Calculated properties

compound  space group  case  functional  calculated band gap [eV]  expt.
orthorhombic Na<sub>2</sub>ZnSe<sub>2</sub>  Ibam, orthorhombic  -  PBE0@PBE  3.54  band gap 2.9 eV (powder, diffuse reflectance)
cubic cesium bismuthide  Fm-3m, cubic  -  LDA  0.30  band gap 0.55 eV (β)
orthorhombic lanthanum aluminate  Imma, orthorhombic  -  HSE06@PBE  5.59  LaAlO3 (amorphous): band gap 5.6 eV
rhombohedral SnLa<sub>2</sub>TiO<sub>6</sub>  R-3, rhombohedral  -  mBJ  1.52  -
2H-CuAlO2  P63/mmc  -  HSE03  3.27  -
tetragonal NbP<sub>4</sub>  P4/mmm, tetragonal  -  HSE06  0.00  -
ordered In0.5Ga0.5AlO3  R3  pressure: 2.5 GPa  HSE06@PBE  5.04  -
cubic Li<sub>3</sub>NbS<sub>4</sub>  P-43m, cubic  +2.25% biaxial strain in (001), no Poisson relaxation  GW (G₀W₀@PBE)  5.11  -
trigonal In<sub>3</sub>GaTeSe<sub>3</sub>  P3m1, trigonal  +2% [0001] uniaxial strain, lateral dimensions fixed  PBEsol+D3(BJ)  0.36  -
β-germanium nitride  P6<sub>3</sub>/m, hexagonal  (0001) in-plane biaxial strain of -0.75%  HSE06@PBE  3.76  -
pyrochlore bismuth stannate  -  -  r2SCAN  3.14  Bi2Sn2O7 (phase not stated): optical gap 2.75 eV (Tauc plot, hydrothermal powder, UV-vis diffuse reflectance)
hexagonal zinc selenide  P6<sub>3</sub>mc, hexagonal  constrained to the ZnS lattice  r2SCAN+D3(BJ)  2.64  unstrained ZnSe (wurtzite, P63mc): band gap 2.83 eV (300 K)
trigonal SnZrMoSe<sub>6</sub>  P3m1, trigonal  -  HSE06  0.00  -
trigonal PbZn<sub>5</sub>SeTe<sub>5</sub>  P3m1, trigonal  -  PBE  0.21  -
rhombohedral silver cobalt oxide  R-3m, rhombohedral  constrained to the NaCoO<sub>2</sub> lattice  PBEsol  0.20  -
HfWO5  I4mm  -  HSE06@PBE  3.27  -